TlCoAsO4 in C2/c; PBE+U; net magnetization: 0.00 μ_B/atom
RuAg in #65; GGA-PBE; net magnetization: 0.29 μ_B/atom
iron monosilicide in #216; GGA-PBE; net magnetization: 0.50 μ_B/atom [experiment: FeSi (phase not stated): saturation moment per atom = 0.1 μB (5 K, disordered alloy, per Fe atom, magnetisation measurements)]
cubic perovskite barium ruthenate, at 4 GPa; GGA-PBE (remark: doubtful); net magnetization: 0.25 μ_B/atom [experiment: BaRuO3 (3C cubic perovskite, Pm-3m) at ambient pressure: saturation moment per atom = 0.16 μB]
HfWTi2O8 in #47, +0.8% biaxial strain in the (001) plane; GGA-PBEsol (remark: doubtful); net magnetization: 0.08 μ_B/atom
Ca2CuFeO4 in #123, +2.4% biaxial strain in the (001) plane; RPBE; net magnetization: 0.43 μ_B/atom
Y3Mn2Sb3O14 in #166; r²SCAN; net magnetization: 0.00 μ_B/atom
CeZn5 in #191, +2.4% biaxial strain in the (11-20) plane; GGA-PBE (remark: doubtful: the pseudopotential, basis or grid may have caused an error); net magnetization: 0.19 μ_B/atom
MoCo2Al in #225, +3% uniaxial strain along [001], other dimensions held; GGA-PBE; net magnetization: 0.69 μ_B/atom
Co in Fm-3m; r²SCAN; net magnetization: 1.85 μ_B/atom [experiment: saturation moment per atom = 1.7 μB (close-packed cubic)]
MnZn3 in #194; GGA-PBEsol; net magnetization: 0.73 μ_B/atom
B-phase vanadium dioxide, -3% uniaxial strain along [100]; r²SCAN; net magnetization: 0.33 μ_B/atom
Fe2PtNi in #47; GGA-PBE; net magnetization: 1.63 μ_B/atom
RhCo4Ni in #8, +2% biaxial strain in the (001) plane; GGA-PBE; net magnetization: 1.37 μ_B/atom
Fe2CoNi in #8, at 5 GPa; GGA-PBE; net magnetization: 1.83 μ_B/atom
MnRu3 in #123; r²SCAN (remark: doubtful); net magnetization: 0.00 μ_B/atom